First-principles data

GW (G0W0 from PBE) run on cubic perovskite BaTiO3, +1% uniaxial strain along [001] finished: calculated band gap = 3.07 eV [experiment: unstrained BaTiO3 (Pm-3m): band gap 3.41 eV (thermal gap from high-temperature equilibrium conductivity (above 600 C), conductivity minimum vs PO2)]
PET-MAD-S 1.6 (machine-learned potential) run on ordered Mg0.5Zn0.5F2 [Cmmm, #65], +1.6% uniaxial strain along [010] finished: energy relative to the unstrained cell = 1.542 meV/atom, uniaxial stress, positive in tension = 2.716 GPa
PBEsol run on ZrO2 [Pca21], -0.5% biaxial strain in the (001) plane finished: lattice constant a = 5.232 Å, lattice constant b = 5.029 Å, lattice constant c = 5.091 Å, density = 6.111 g/cm³, mean distance to the nearest neighbour = 2.064 Å, shortest distance from Zr to its first shell of neighbours = 2.033 Å [experiment: ZrO2 (Pca21): a = 5.26, b = 5.068, c = 5.077 Å (diffraction, on the paper's own axes); unstrained ZrO2 (phase not stated): density 6.1 g/cm³ (ceramic, approximate value)]
LDA run on wurtzite MgTe finished: volume = 32.3 Å³ per atom [experiment: volume 32.42 Å³/atom (diffraction)]
PET-MAD-S 1.6 (machine-learned potential) run on GeSnC [P3m1, #156] finished: formation energy = 1.52 eV per atom
LDA run on InGaZnO4 [R3m, #160], -1.5% uniaxial strain along [0001] finished: volume = 11.2 Å³ per atom
PBEsol run on ordered Cd0.5Zn0.5Te [P3m1, #156] finished: hole mass (harmonic mean over directions) = 0.182 m_e, shear modulus (Hill average) = 17.50 GPa, Young's modulus (Hill average) = 46.43 GPa, elastic constant C11 = 67.42 GPa, elastic constant C12 = 33.87 GPa
BLYP run on TlGaSSe, atomically thin sheet (remark: doubtful) finished: electron affinity = 4.70 eV
LDA run on Cs2Te [P6_3/mmc, #194] finished: volume = 42.8 Å³ per atom
LDA run on Pb2ZrTiO6 [P4mm] (remark: doubtful: it includes the strain energy of another functional's geometry) finished: energy relative to the Amm2 structure = -10.93 meV/atom
PET-OMAD-S (machine-learned potential) run on RhPtCuAl3 [Pmmm] finished: lowest optical phonon at the zone centre (negative if imaginary) = -65.23 cm⁻¹
PET-MAD-S 1.6 (machine-learned potential) run on NiSi2 [Fm-3m], +3% uniaxial strain along [001] finished: lowest optical phonon at the zone centre (negative if imaginary) = 292.0 cm⁻¹
MEAM (force field) run on MnFeCoNi [P2/m, #10] finished: volume = 11.5 Å³ per atom
LDA run on CdZnSSe [P3m1] finished: mean electron effective mass = 0.09 electron masses
AM05 run on ordered Mg0.75Cd0.25O [Pm-3m, #221], -1.5% biaxial strain in the (111) plane, other dimensions held finished: mean electron effective mass = 0.27 electron masses
LDA run on α-Ga2O3 finished: energy relative to the C2/m structure = -47.73 meV/atom
PBEsol run on CsSnBrI2 perovskite [P4/mmm, #123], +1.5% biaxial strain in the (001) plane, other dimensions held (remark: doubtful: the gap is so narrow that the bands may be inverted) finished: mean electron effective mass = 0.06 electron masses
PBE+U run on ScCrO3 [R3c, #161], spins alternating (10-10) planes (remark: doubtful: it includes the strain energy of another functional's geometry) finished: energy relative to the ferromagnetic start = 18.91 meV per Cr atom
PBE0 run on LiFeF4 [I41/amd] (remark: not the ground state) finished: calculated band gap = 5.11 eV
PBE run on SrCdZnAs2 [P3m1, #156], +3% biaxial strain in the (0001) plane (remark: without LO-TO splitting) finished: highest zone-center phonon frequency = 172 cm⁻¹
SevenNet-0 (machine-learned potential) run on InAu3O2 [R-3m, #166] (remark: doubtful: it relaxed to a cell whose proportions differ from the given one's by over 8%) finished: formation energy = -0.18 eV per atom
PBE run on VWN2 [P-3m1] finished: density of states within about 0.2 eV of the Fermi level = 0.505 states/eV per atom, mean Fermi velocity = 4.867 10⁵ m/s
PBE run on KNaTa2O6 [P4/mmm] (remark: doubtful) finished: hole mass (harmonic mean over directions) = 1.596 m_e
PET-OMAD-S (machine-learned potential) run on In5GaP6 [P31m, #157] finished: lowest optical phonon at the zone centre (negative if imaginary) = 53.27 cm⁻¹
HSE06 run on GeSi2 [Cm, #8], +1.5% uniaxial strain along [001] finished: calculated band gap = 0.96 eV
GFN1-xTB (tight binding) run on Co2Ni3Si10 [I4/mmm, #139], -2.25% biaxial strain in the (001) plane finished: volume = 14.3 Å³ per atom
rSCAN run on rhombohedral RbGeI3 [R3m], +3% biaxial strain in the (10-10) plane (remark: doubtful: the k-mesh, or the interpolation on it, may be too coarse) finished: hole mass (harmonic mean over directions) = 0.247 m_e, energy relative to the unstrained cell = -9.604 meV/atom
PBEsol run on LaSb5O12 [R-3m, #166], +1.2% biaxial strain in the (0001) plane finished: strain normal to the (0001) plane = -0.782 %
PET-OMat-S (machine-learned potential) run on CuAu-I ordered In0.5Ga0.5As finished: volume = 26.7 Å³ per atom
SevenNet-0 (machine-learned potential) run on NiSi [Pmmn, #59], +1.2% biaxial strain in the (010) plane (remark: doubtful: it relaxed to a cell whose proportions differ from the given one's by over 8%) finished: lowest optical phonon at the zone centre (negative if imaginary) = 153.5 cm⁻¹
PET-OMat-S (machine-learned potential) run on Fe5Co3Pd2 [P4/mmm, #123] finished: shear modulus (Hill average) = 65.58 GPa, Young's modulus (Hill average) = 174.5 GPa, elastic constant C11 = 231.5 GPa, elastic constant C12 = 120.4 GPa, elastic constant C13 = 153.2 GPa, elastic constant C33 = 236.0 GPa
PBEsol run on InAl2Sb3 [P3m1, #156], +0.5% uniaxial strain along [0001] (remark: without LO-TO splitting) finished: highest zone-center phonon frequency = 315 cm⁻¹